compound	symmetry	case	theory	remark	result	experiment
Cu₂In₂SSe₃	C2	+4.5% biaxial strain in the (100) plane	PET-MAD-S 1.6 (machine-learned potential)	-	energy relative to the unstrained cell 15.21 meV/atom; mean in-plane stress, positive in tension 2.208 GPa	-
TiSiTe₂	Pmm2	at 3 GPa	DFT (PBE)	-	density of states at the Fermi level 0.516 states/eV per atom	-
Co₃NiSiSn	P3m1	-	DFT (PBE)	-	net moment 0.3 μB/atom	-
L11 NiCu	-	-1.6% uniaxial strain along [1-100]	PET-MAD-S 1.6 (machine-learned potential)	-	volume 11 Å³/atom	-
GdAg₃P₃	Cmcm	-	PBE+U	-	lattice constant a 4.182 Å; lattice constant b 7.292 Å; lattice constant c 19.50 Å	-
TaCu	Pm-3m	started as CsCl type	MS2	doubtful: it includes the strain energy of another functional's geometry	energy of formation 0.2 eV/atom	-
rock-salt CaSe	Fm-3m	+2.4% uniaxial strain along [111], other dimensions held	DFT (LDA)	-	computed smallest direct gap 2.766 eV	unstrained CaSe (NaCl structure, Fm-3m): smallest direct gap = 4.9 eV (2 K, at X)
inverse perovskite Sc₃AlC	-	-	SevenNet-0 (machine-learned potential)	-	energy of formation -0.7 eV/atom	-
FeNiB₂	Amm2	-	DFT (PBEsol)	-	volume 8 Å³/atom	-
Ru	Fm-3m	-	AM05	-	volume 13 Å³/atom	Ru (P63/mmc): volume = 13.57 Å³/atom (diffraction)
Na₂SiO₃	Cmc2₁	+1.2% biaxial strain in the (010) plane	HSE06@PBE	-	computed smallest direct gap 5.920 eV	-
Fe₂CoNiB₄	Pm	-	DFT (PBEsol)	-	energy of formation -0.4 eV/atom	-
AlBNP	P3m1	-3% biaxial strain in the (0001) plane	DFT (PBEsol)	-	volume 11 Å³/atom	-
ZnTe	F-43m	+2% biaxial strain in the (001) plane	DFT (PBEsol)	doubtful	mean electronic relative permittivity 9.222; long-wavelength refractive index (mean over directions) 3.037	unstrained ZnTe (F-43m): electronic permittivity = 7.28 (300 K), refractive index = 2.719 (at 2000 nm, 293 K, recommended fit to published measurements)
Pt₂Se₃Te	P3m1	-2.4% biaxial strain in the (0001) plane, other dimensions held	rev-vdW-DF2	-	mean distance to the nearest neighbour 2.595 Å; shortest distance from Te to its first shell of neighbours 2.694 Å; longest distance from Te to its first shell of neighbours 2.694 Å	-
Zn₅S₂Se₂Te	I-4m2	+1% uniaxial strain along [001]	DFT (PBEsol)	-	volume 22 Å³/atom	-
Al₃As₂Sb	Imm2	-	DFT (PBEsol)	-	volume 25 Å³/atom	-
KScTi2O6	Pmm2	-	DFT (PBEsol)	without LO-TO splitting	top optical phonon 771 cm-1	-
Ta₄WZrC₆	P3m1	-	DFT (PBE)	-	volume 11 Å³/atom	-
HgNiO₂	R-3m	-	DFT (PBEsol)	-	density 9.861 g/cm³; mean distance to the nearest neighbour 2.137 Å; lattice constant a 2.853 Å; lattice constant c 20.88 Å; mean distance from the Hg site to its 6 nearest neighbours 2.853 Å	-
BaSr₂Co₃O₆	P6₃22	-	DFT (r2SCAN)	-	net moment 0.8 μB/atom	-
hexagonal close-packed Ni	-	-	ADP (force field)	-	lowest optical phonon at the zone centre (negative if imaginary) 142.7 cm⁻¹	-
PbHf₂SiO₈	P2	-	DFT (PBEsol)	-	computed smallest direct gap 2.023 eV	-
BaIn₂Si₂	P4mm	-	PET-OMat-S (machine-learned potential)	-	volume 33 Å³/atom	-
ScAl₃O₆	Cm	-	DFT (PBE)	doubtful	mean electron mass 1.70 m_e	-
ZrW₂TiSi₄	Pmm2	-	SevenNet-0 (machine-learned potential)	-	lowest optical phonon at the zone centre (negative if imaginary) 49.25 cm⁻¹	-
AgCu₅Al₂	R-3m	-	EAM (force field)	-	lowest optical phonon at the zone centre (negative if imaginary) 69.67 cm⁻¹	-
Hf₂ZrNbO₈	Pmm2	+1.2% biaxial strain in the (010) plane	MACE-MPA-0 (machine-learned potential)	-	volume 11 Å³/atom	-
kyanite (Al₂SiO₅)	P-1	-	PBE0	-	computed smallest direct gap 8.050 eV	band gap = 9.4 eV (kyanite, 300 K, normal-incidence specular reflectance)
Sn₃SiO₈	C2	on the lattice of SiGe3O8	DFT (PBEsol)	-	mean electron mass 0.37 m_e	-
AgAl₅	C2/m	-	MACE-MPA-0 (machine-learned potential)	-	volume 17 Å³/atom	-
Co2AgCu	R3m	+2% biaxial strain in the (0001) plane, other dimensions held	EAM (force field)	-	energy relative to the unstrained cell 9.818 meV/atom; mean in-plane stress, positive in tension 5.776 GPa	-